Computed values

formula  space group  case  functional  result  experiment
PbSi₆Sn  #160  -  PBE  calculated gap between the highest occupied and lowest unoccupied levels 0.000 eV  -
D019 Co₃W  #194  -  PBE  unit cell dimension a 5.109 Å; lattice constant c 4.096 Å  a = 5.12, c = 4.116 Å (quoted from experiment)
α′-CoFe (110) surface  -  12.1 Å thick film  PBEsol  total magnetic moment per atom 2.25 Bohr magnetons per atom  -
L11 PdPt  -  V(Pd) (q = 0) defect, 32-atom simulation cell  PBEsol  mean outward displacement of first-shell atoms from the defect site -0.056 Å; maximum displacement of a host atom from its unrelaxed position 0.061 Å  -
AgBr₄Sb  #10  two-dimensional (2D) nanosheet, layer count 2  LDA  calculated minimum direct band gap 1.272 eV  -
copper chromium disulfide  #160  -  PBEsol  atomic volume 15.6 A^3/atom  volume = 16.35 Å³/atom (diffraction)
BaSi2  P6/mmm  -  LDA  near-Fermi-level density of states (DOS, window half-width ≈ 0.2 eV) 0.561 states/eV per atom  -
CdHgS₂ (100) surface  #29  7.2 Å thick film  HSE06@PBE  IP 6.45 eV  -